DFT results

According to hybrid DFT (HSE06), neutral interstitial I in rhombohedral CsIO3 (R3m) (calculated in a cell of 35 atoms) (remark: doubtful) has a calculated widest gap near the Fermi level of 2.155 eV. In experiments on undoped CsIO3 (R3m), the band gap is 4.2 eV (powder).